hybrid DFT (HSE06) run on W2SiC (Imm2, No. 44) finished: density of states N(E) averaged over approximately EF ± 0.2 eV = 0.189 states/eV per atom, average Fermi velocity = 5.453 10⁵ m/s
DFT (r2SCAN) run on InGa3Sb3As (P3m1, No. 156) finished: lowest q = 0 optical phonon frequency ν_opt (minus sign if imaginary) = 32.04 cm-1, directionally averaged lattice thermal conductivity κL at 300 K = 10.13 W/m·K, basal-plane (⊥ c) lattice thermal conductivity at T = 300 K = 11.37 W/m·K, c-axis lattice thermal conductivity at 300 K = 7.643 W/m·K, isotropic average of the lattice thermal conductivity tensor at 300 K in the absence of isotopic disorder = 10.25 W/m·K
DFT (PBEsol) run on SiW (P4/nmm, No. 129) finished: average volume per atom = 13.9 A^3/atom
DFT (LDA) run on Ag-Cu-Sn compound Ag2CuSn (P4/mmm, No. 123) finished: density of states N(E) averaged over approximately EF ± 0.2 eV = 0.284 states/eV per atom, average Fermi velocity = 11.36 10⁵ m/s
v2-sregTM run on Ca-Co-Ni-In compound Ca2CoNiIn4 (Amm2, No. 38) finished: density of states N(E) averaged over approximately EF ± 0.2 eV = 0.673 states/eV per atom
DFT (r2SCAN) run on chromium hafnium arsenide CrHfAs2 (P-3m1, No. 164), -2% (0001) biaxial strain finished: density of states N(E) averaged over approximately EF ± 0.4 eV = 0.385 states/eV per atom, highest Γ-point phonon frequency of the simulation cell = 253.8 cm-1, largest on-site spin moment = 3.127 Bohr magnetons, energy difference ΔE with respect to the unstrained lattice = 8.399 meV per atom, direction-averaged in-plane stress σip (positive for tension) = -3.725 GPa
SG4 run on BaGaGeF (P4/nmm, No. 129) finished: formation energy = -1.69 eV atom⁻¹
DFT (r2SCAN) run on Sn2OFBr (Cmme, No. 67) (remark: doubtful: the cell's symmetry or starting geometry may have kept it from a lower structure) finished: shortest Sn–X distance (X in the first shell) = 2.255 Å, largest Sn–ligand distance in the first coordination shell = 2.487 Å
HISS run on Y10PN (P2/m) finished: density of states N(E) averaged over approximately EF ± 0.4 eV = 0.986 states/eV per atom
SevenNet-l3i5 (machine-learned potential) run on Ag4SiGeSeS5 (Cm, No. 8) finished: G_VRH = 12.02 GPa, aggregate Young's modulus Y (VRH) = 33.35 GPa, highest Γ-point phonon frequency of the simulation cell = 523.4 cm-1, formation energy referenced to the Cm phases of Ag4SiGeSe6 and Ag4SiGeS6 = -2.602 meV per atom, Poisson's ratio (Voigt–Reuss–Hill average) = 0.388, longitudinal sound velocity vl (polycrystalline) = 3.772 km s⁻¹
DFT (r2SCAN) run on NiAs-type magnesium telluride, +3% (11-20) biaxial strain finished: c-axis length = 7.071 Å, theoretical density = 4.607 g/cc, avg. NN distance rNN = 2.989 Å, shortest Te–X distance (X in the first shell) = 2.989 Å, largest Te–ligand distance in the first coordination shell = 3.068 Å, εzz (z normal to the (11-20) plane) = -1.961 %; vs measured: unstrained MgTe (wurtzite, P63mc): density 3.85 g/cm³
PET-MAD-S 1.6 (machine-learned potential) run on ZrAl2 (P6/mmm), -4.5% uniaxial strain along [1-100] finished: energy difference ΔE with respect to the unstrained lattice = 20.48 meV per atom, uniaxial tensile stress (negative in compression) = -8.557 GPa
DFT (r2SCAN) run on Ba2CaWO6 (C2/m), -1% uniaxial strain along [001] finished: static dielectric constant κ = 26.2
DFT (r2SCAN) run on magnesium cadmium mercury sulfide Mg3Cd2HgS6 (C2/m, No. 12) (remark: doubtful: it includes the strain energy of another functional's geometry) finished: formation energy referenced to the R-3m phases of MgHgS2 and MgCdS2 = -1.883 meV per atom
PET-OMat-S+D3(BJ) (machine-learned potential) run on Mg3ZnSi2O8 (P-3m1, No. 164) finished: lowest q = 0 optical phonon frequency ν_opt (minus sign if imaginary) = 128.3 cm-1, directionally averaged lattice thermal conductivity κL at 300 K = 4.988 W/m·K, basal-plane (⊥ c) lattice thermal conductivity at T = 300 K = 3.808 W/m·K, c-axis lattice thermal conductivity at 300 K = 7.346 W/m·K, isotropic average of the lattice thermal conductivity tensor at 300 K in the absence of isotopic disorder = 5.100 W/m·K
r2SCANh run on zircon scandium orthovanadate finished: calculated bandgap energy = 3.85 eV; vs measured: optical gap 3.49 eV (77 K, lowest band of the luminescence excitation spectrum)